Ac3Mg2TcO9 (P-3m1) by HSE06 hybrid DFT => theoretical VBM–CBM gap 1.03 eV
Na<sub>3</sub>MoN<sub>3</sub> (Cc) by r2SCAN meta-GGA => shear modulus 29.6 GPa, modulus of elasticity 75.8 GPa, Poisson ratio 0.28, mass density 3.26 g/cm3, inverse volume compressibility 57.6 GPa, A<sub>U</sub> 0.65
Zr4InPN2 (P-6m2) by r2SCAN meta-GGA => real relative permittivity (n² − k²) at 633 nm 1.7, imaginary dielectric function ε<sub>2</sub>(633 nm) 21
LaMg2Al9 (R-3m) by r2SCAN meta-GGA => lanthanum 5d density of states at the Fermi energy per eV per lanthanum atom 0.90, lanthanum 4f density of states at the Fermi energy per eV per lanthanum atom 0.14, aluminum 3p density of states at the Fermi energy per eV per aluminum atom 0.32
Rb<sub>3</sub>Sb<sub>2</sub>I<sub>6</sub>Cl<sub>3</sub> (P-3m1) by r²SCAN+rVV10 => energy above the convex hull 36 meV/atom, E<sub>coh</sub> per atom 2.65 eV per atom, mass density 4.07 g/cm3, formation energy E<sub>f</sub> calculated with spin–orbit coupling (SOC) -1.160 eV per atom
ScTi3Fe8 (R3m) by r²SCAN + SOC => orbital moment μ<sub>L</sub> of Sc for spins parallel to the c axis -0.002 μB, orbital magnetic moment of scandium with spins along the a axis -0.002 μB
Hf<sub>6</sub>MnAs<sub>2</sub> (P-62m) by r2SCAN meta-GGA => d<sub>NN</sub>(Hf–Mn) 2.58 Å, d<sub>NN</sub>(Hf–As) 2.83 Å
CaAlO(BO<sub>3</sub>) (Ccc2) by r2SCAN meta-GGA => theoretical logarithmic volume derivative of the minimum direct bandgap -5.27 eV, inverse volume compressibility 93.5 GPa
CoAl<sub>2</sub>S<sub>4</sub> (Fd-3m) by r²SCAN shifted to the HSE06 gap => static index of refraction (electronic only) 2.46, ε<sub>∞</sub> 6.03, n(589 nm) 2.60, direct absorption edge (α = 1 μm⁻¹) 2.89 eV, theoretical absorption onset relative to the band gap 0.52 eV, direct absorption edge (α = 10 μm⁻¹) 3.11 eV
CuInZrS3 (P21/m) by r2SCAN meta-GGA => m<sub>h</sub>* along b 0.78 m0, m<sub>h</sub>* along [101] 1.7 m0, hole effective mass along a direction 15° from [10−1] 24 m0
RbNp2Cl7 (Cmmm) by r²SCAN+rVV10 => E<sub>f</sub> -2.41 eV per atom
TlW<sub>2</sub>MoO<sub>8</sub> (P-3m1) by HSE06 hybrid DFT => theoretical E<sub>g</sub> (direct) 2.88 eV
Ca<sub>2</sub>NpIr<sub>3</sub> (R-3m) by r2SCAN meta-GGA => calcium 3d density of states at the Fermi energy per eV per calcium atom 0.24, neptunium 6d density of states at the Fermi energy per eV per neptunium atom 0.65, neptunium 5f density of states at the Fermi energy per eV per neptunium atom 1.38, iridium 5d density of states at the Fermi energy per eV per iridium atom 0.42
GeTe<sub>2</sub>O<sub>6</sub> (C2/c) by r2SCAN meta-GGA => mean atomic volume 21.1 A^3/atom; vs experimental value: GeTe2O6 (P21/c): volume 14.81 Å³/atom (293 K, diffraction)
Sc<sub>3</sub>PdAu<sub>2</sub>In<sub>3</sub> (P-62m) by r2SCAN meta-GGA => unscreened free-carrier plasma energy ħω_p 3.16 eV, smallest principal Drude plasma energy ħω_p 1.46 eV, energy of the lowest plasmon mode 11.88 eV, solar absorptance at zero transmittance 45 %, daylight transmittance of a 10 nm film 24 %, width of the hyperbolic region 0.36 eV
CsRbSiO3 (C2/m) by r2SCAN meta-GGA => ⟨V<sub>Bader</sub>⟩(Cs) 34.2 Å^3, ⟨V<sub>Bader</sub>⟩(Rb) 25.5 Å^3, ⟨V<sub>Bader</sub>⟩(Si) 3.1 Å^3, ⟨V<sub>Bader</sub>⟩(O) 18.3 Å^3